When the (110) surface of zinc-blende cadmium monosulfide in F-43m (12.4 Å thick film) is calculated with PBE, the surface energy σ is 0.35 J/m². We ran r2SCAN on Cs3Cd2PbF9 in P-3m1 and found that its electron effective mass m* is 0.55 m₀. When HfCoNiSi2 in I-4m2 is calculated with SevenNet-l3i5 (machine-learned potential), the bulk modulus B is 200 GPa. When a neutral C(Ge) center (site 3 of 7) in Ge7C in P3m1 (calculated in a cell of 32 atoms) is calculated with r2SCAN, the density of states N(E) averaged over approximately EF ± 0.4 eV is 0.115 states/eV per atom. We ran HSE06 on a neutral Ge(i) center in ordered Ge1.5Si1.5N4 in P-6 (calculated in a cell of 28 atoms) and found that its calculated width of the largest electronic gap close to EF is 3.227 eV and its calculated electronic gap between occupied and empty levels is 0.997 eV. When VCoSi in F-43m is calculated with LDA, the bulk modulus B is 221 GPa. We ran PW91 on TiVO4 in Cmmm and found that its density of states N(E) averaged over approximately EF ± 0.2 eV is 0.487 states/eV per atom, its spin polarization ratio near the Fermi energy is 99.96 % and its largest local magnetic moment (spin contribution) is 0.950 Bohr magnetons. We ran PBEsol on L12 TiZn3 (remark: doubtful: the average over energy may be far from the value at the Fermi level itself, and can even change the other way) and found that its density of states N(E) averaged over approximately EF ± 0.4 eV is 0.700 states/eV per atom. When Zn substituting for Si in MnP-type PdSi in Pnma (1 in 16) is calculated with r2SCAN (remark: doubtful: it includes the strain energy of another functional's geometry), the ΔE_sub is -0.39 eV. We ran PET-OMat-S (machine-learned potential) on the (100) surface of ordered AgI0.5Br0.5 in P4/nmm (6.4 Å thick film) and found that its surface energy σ is 0.10 J/m². We ran PBEsol on a neutral V(Si) center (4-fold site) in LaIrSi3 in I4mm (calculated in a cell of 25 atoms) and found that its density of states N(E) averaged over approximately EF ± 0.4 eV is 0.360 states/eV per atom. We ran LDA on a sheet of MgCuClBr3 in Cm (2 layers) and found that its magnetic moment per atom is 0.00 μB/atom. When a S(I) center in cesium dichloroiodate in R-3m (site fraction 1/8) is calculated with PBE+D3(BJ) (remark: doubtful: it includes the strain energy of another functional's geometry), the ΔE_sub is 1.85 eV. We ran PBEsol on Bi3GaBr3 in Pm-3m and found that its cell volume per atom is 31.4 Å³ per atom. We ran PBEsol on the (101) surface of PdPb2 in I4/mcm (6.7 Å thick film) and found that its mean nearest-neighbour distance is 2.792 Å, its distance between the top and bottom atomic planes of the slab is 4.962 Å and its minimum distance between any two atoms is 2.746 Å. When the (0001) surface of corundum-type In2O3 in R-3c (4.9 Å film) is calculated with PBE+D3 (remark: doubtful: it includes the strain energy of another functional's geometry), the surface energy σ is 1.26 J/m². We ran PBE+D3(BJ) on an In(W) center in NbWSe4 in P-6m2 (site fraction 1/4) (remark: doubtful) and found that its density of states N(E) averaged over approximately EF ± 0.4 eV is 0.654 states/eV per atom. When a Si(Al) center in ordered In0.75Al0.25N in P3m1 (site fraction 1/4) is calculated with PBE, the unit cell dimension a is 3.458 Å, the unit cell dimension c is 11.38 Å, the ⟨d⟩ from the doped site to its 4 NNs is 1.876 Å and the atomic volume change ΔΩ/Ω0 is 0.186 %. We ran PBE on ZrPbH3 in Cmcm and found that its theoretical density is 7.680 g/cm3, its mean nearest-neighbour distance is 1.984 Å, its unit cell dimension a is 3.793 Å, its lattice parameter b is 11.79 Å, its unit cell dimension c is 5.829 Å and its mean interatomic distance between lead and its 2 nearest neighbouring atoms is 2.013 Å. We ran LDA on Sb2SeSTe in P2/m and found that its bulk modulus B is 47 GPa. We ran PBE+D3(BJ) on an atomically thin sheet of beta-gallium monotelluride (2-layer) and found that its mean nearest-neighbour distance is 2.561 Å, its vertical distance between the top and bottom atoms is 13.38 Å and its average spacing between adjacent layers is 8.369 Å. When an Al(Ga) center in PtHg2GaPb2 in R-3m (site fraction 1/4) is calculated with PBE, the unit cell dimension a is 4.731 Å, the unit cell dimension c is 24.21 Å, the ⟨d⟩ from the doped site to its 8 NNs is 2.909 Å and the atomic volume change ΔΩ/Ω0 is -0.685 %. We ran r2SCAN on a neutral Si vacancy (site 3 of 7) in GeSi7 in P3m1 (32-atom cell, Ge-rich) (remark: doubtful: the cell, or its vacuum, may be too small for this result) and found that its defect formation energy is 2.89 eV. When the (010) surface of Si5C3 in Cm (4.8 Å thick film) is calculated with r2SCAN (remark: doubtful: it includes the strain energy of another functional's geometry), the surface energy σ is 1.27 J/m². When InCu3O2 in P2 is calculated with MACE-MPA-0+D3(BJ) (machine-learned potential) (remark: without LO-TO splitting), the highest phonon wavenumber at q = 0 (without LO–TO splitting) is 642 cm^-1. We ran PET-OMat-S (machine-learned potential) on the (11-20) surface of ScCuTe2 in P3m1 (6.4 Å film) and found that its surface energy σ is 0.42 J/m². When rock-salt lead monoselenide in Fm-3m is calculated with PET-OMat-S (machine-learned potential), the cell volume per atom is 30.0 Å³ per atom. In experiments on it, the volume is 28.71 Å³/atom (diffraction). We ran LDA on P substituting for Si (next to 1 Ge and 3 Sn) in Sn2GeSi in P3m1 (1 in 8) and found that its density of states N(E) averaged over approximately EF ± 0.4 eV is 0.157 states/eV per atom. When Cu3Zr2Zn in P-3m1 is calculated with PBEsol, the heat of formation is -0.16 eV atom⁻¹. When a Bi(Ge) center in ordered Si1.5Ge0.5C in P3m1 (site fraction 1/4) is calculated with PBEsol (remark: doubtful), the ΔE_sub is 2.17 eV. We ran optB88-vdW on W2ZrMoTe8 in Pm and found that its density of states N(E) averaged over approximately EF ± 0.4 eV is 0.421 states/eV per atom. When a neutral Al(Ru) center in RuCuAl4 in R-3m (calculated in a cell of 24 atoms) is calculated with PBEsol, the density of states N(E) averaged over approximately EF ± 0.4 eV is 0.401 states/eV per atom.